HSE06 run on Sr₂WO₅ (C2/c, no. 15), (001) biaxial strain, ε = -2.4% finished: volume per atom = 14 Å³/atom
HSE06 run on Ba2Cu3AgO4 (C2/m), at 1.5 GPa finished: computed E_g = 2.9 eV
HSE06 run on Ba₂ZnAl₇ (P-4m2, no. 115) (remark: without LO-TO splitting) finished: ω_max(Γ) = 344 cm^-1
B3PW91 run on hexagonal boron nitride finished: computed E_g = 5.9 eV [observed: band gap 6.4 eV (hexagonal, approximate)]
PBEsol run on CrO (chromous oxide) (P4₂/mmc, no. 131) (remark: not the ground state) finished: lattice constant a = 2.960 Å, cell length c = 5.097 Å, density ρ = 5.056 g cm⁻³, mean distance to the closest neighbouring atom = 1.953 Å
r2SCAN run on TlAlPAs (R3m, no. 160) finished: lattice constant a = 4.141 Å, cell length c = 40.59 Å, density ρ = 5.576 g cm⁻³, mean distance to the closest neighbouring atom = 2.483 Å
PBEsol run on ordered Mg₀.₂Cd₀.₈O (I4/m, no. 87), (100) in-plane biaxial strain of +2%, no out-of-plane cell relaxation finished: DOS within ~0.2 eV of E_F = 0.144 states/eV per atom, direction-averaged in-plane stress σ_ip (positive for tension) = 5.763 GPa
B3LYP+SOC run on Ag₂CdSiSe₄ (I-42m, no. 121) finished: elastic stiffness coefficient c33 = 60.10 GPa, elastic stiffness coefficient c44 = 21.42 GPa, ν_VRH = 0.332, longitudinal sound velocity v_l (polycrystalline) = 3.633 km s⁻¹, v_t (polycrystal) = 1.821 km s⁻¹, θ_D from elastic constants = 201.9 K
PBEsol+DMFT run on AuPd (P-6m2, no. 187) finished: largest lasting magnetic moment of any d shell in the paramagnetic regime = 0.046 μB, largest instantaneous d-shell magnetic moment = 0.630 μB, quasiparticle mass enhancement = 1.082
PBEsol run on Cu2InGaS4 (I-4) finished: maximum zone-centre vibrational frequency of the computational cell = 339.2 cm^-1, energy relative to the composition-weighted average of CuGaS₂ and CuInS₂ in their I-42d forms = 3.887 meV atom⁻¹
BLYP run on Ca₂AuMg (P4/mmm, no. 123), using the Ca₂AuAg cell parameters finished: DOS within ~0.2 eV of E_F = 0.814 states/eV per atom, ⟨v_F⟩ = 4.651 10⁵ m/s
LDA run on ZnAlBO4 (I-4) finished: average high-frequency dielectric constant = 3.147, long-wavelength index of refraction (isotropic average) = 1.774, n_e − n_o = -0.005
r2SCAN+rVV10 run on YNi₄Ga (Cmmm, no. 65) finished: heat of formation = -0.5 eV per atom
MS-B86bl run on InGa₂AsP₂ (I-4m2, no. 119) finished: orientationally averaged effective hole mass (harmonic average) = 0.149 m_0
PBEsol run on RuIr2CuAl4 (P4mm) (remark: without LO-TO splitting) finished: ω_max(Γ) = 426 cm^-1
BEEF-vdW run on TiNbWAl (P4mm, no. 99) finished: heat of formation = -0.2 eV per atom
r2SCAN+SOC run on CuAuZnPbSe₄ (I-4, no. 82) finished: DOS within ~0.2 eV of E_F = 0.343 states/eV per atom
AM05 run on YPdP (P6₃/mmc, no. 194) (remark: doubtful) finished: DOS within ~0.2 eV of E_F = 0.375 states/eV per atom
rVV10 run on As (C2/m) finished: volume per atom = 24 Å³/atom [observed: As (R-3m): volume 21.52 Å³/atom (299 K, diffraction)]
EAM (force field) run on Zr₄PdAu (I422, no. 97) (remark: without LO-TO splitting) finished: ω_max(Γ) = 206 cm^-1
HSE06 run on ordered Zr₃In₀.₅Ga₀.₅ (Pm-3, no. 200) finished: DOS within ~0.2 eV of E_F = 0.905 states/eV per atom
PBEsol run on Sc₄In₂C (I4/mmm, no. 139), using the Sc₄In₂O cell parameters finished: DOS within ~0.2 eV of E_F = 1.057 states/eV per atom
r2SCAN run on Ni5SnSb (P4/mmm) finished: phonon contribution to the basal-plane electrical resistivity at 300 K = 18.82 uOhm cm, c-axis electron-phonon resistivity at 300 K = 12.87 uOhm cm, electron-phonon coupling constant λ = 0.221, mean free path of electrons at 300 K = 8.836 nm
SevenNet-0 (machine-learned potential) run on HfZr2WN4 (Pmm2) (remark: without LO-TO splitting) finished: ω_max(Γ) = 616 cm^-1